[PET-MAD-S 1.6+D3(BJ) (machine-learned potential)] Ga2InAs2Sb (space group No. 156): formation energy from the elements = -0.27 eV/atom
[PBE] ZnMg3Cd8Pt2Pd2 (space group No. 42): formation energy from the elements = -0.25 eV/atom
[PBE] TiHf2CN2 (space group No. 139): formation energy from the elements = -1.46 eV/atom
[MACE-MPA-0 (machine-learned potential)] Ti2Pd3 (space group Cmcm): formation energy from the elements = -0.60 eV/atom
[PBE+D3(BJ)] TaYBr5Cl3 (space group No. 1): formation energy from the elements = -1.59 eV/atom
[PBE+D3(BJ)] MgI2O6 (space group No. 143), two-dimensional crystal, 1 ML (remark: doubtful): formation energy from the elements = -0.72 eV/atom
[PBE] AlInN2 (space group No. 166): formation energy from the elements = -0.28 eV/atom
[r2SCAN] Rh4NiCuS8 (space group No. 216) (remark: doubtful: it includes the strain energy of another functional's geometry): formation energy from the elements = -0.58 eV/atom
[PBEsol] GeSiO4 (space group No. 31) (remark: doubtful: it includes the strain energy of another functional's geometry): formation energy from the elements = -2.25 eV/atom
[RPBE] Al4ZrBaSi4 (space group No. 10) (remark: doubtful: it includes the strain energy of another functional's geometry): formation energy from the elements = -0.16 eV/atom
[LDA] Ni2PdPtSi2 (space group No. 156): formation energy from the elements = -0.54 eV/atom
[r2SCAN+rVV10] Ga2AlIn3Se6 (space group No. 8) (remark: doubtful: it relaxed to a cell whose proportions differ from the given one's by over 8%): formation energy from the elements = -0.62 eV/atom
[PBEsol] TiSi3O8 (space group No. 156): formation energy from the elements = -2.90 eV/atom
[PBE] orthorhombic PtSi (space group Pnma) (remark: doubtful: it includes the strain energy of another functional's geometry): formation energy from the elements = -0.65 eV/atom; vs experimental value: formation enthalpy -120 kJ/mol (298.15 K)
[PBEsol] TeSe3 (space group Im-3m): formation energy from the elements = 0.09 eV/atom
[PET-OMat-S (machine-learned potential)] SnCdBr4 (space group No. 12) (remark: doubtful: it includes the strain energy of another functional's geometry): formation energy from the elements = -0.95 eV/atom
[SevenNet-l3i5 (machine-learned potential)] GeSi2O6 (space group No. 21): formation energy from the elements = -2.37 eV/atom
[PBE] Al3Pt2Pd2Ge (space group No. 1) (remark: doubtful: it includes the strain energy of another functional's geometry): formation energy from the elements = -0.81 eV/atom
[PET-OMat-S (machine-learned potential)] PtTe (space group No. 194): formation energy from the elements = -0.22 eV/atom
[PET-MAD-S 1.6 (machine-learned potential)] matlockite-type SrFBr (space group No. 129): formation energy from the elements = -3.47 eV/atom
[PBEsol] CdMgGe2As4 (space group No. 82): formation energy from the elements = -0.14 eV/atom
[PET-OMat-S (machine-learned potential)] PdPtSi (space group No. 216): formation energy from the elements = -0.69 eV/atom
[PBE] SnCs2Br3I3 (space group No. 42): formation energy from the elements = -1.20 eV/atom
[MACE-MPA-0 (machine-learned potential)] Sn3Te2 (space group P21/m): formation energy from the elements = -0.10 eV/atom